PbCdSSe (P2/m, No. 10) was studied in TPSS, where its mean density of states in a window of roughly ±0.2 eV centred on EF equals 0.133 states/eV per atom.
Within HSE06 hybrid DFT, Rb2TeSeS4 (P1, No. 1) (uniaxial strain ∥ [001]: +1.2%) is found to have a volume of 33 Å3/atom.
Experiment gives CaGe2O5 (P-1) a volume of 11.35 Å³/atom (diffraction). Within GGA-PBEsol, CaGe2O5 (P-1, No. 2) is found to have a volume of 11 Å3/atom.
V3NbAl2N2 (P3m1, No. 156) ((11-20) biaxial strain, ε = +3%) was studied in OFR2, where its mean density of states in a window of roughly ±0.2 eV centred on EF equals 0.645 states/eV per atom.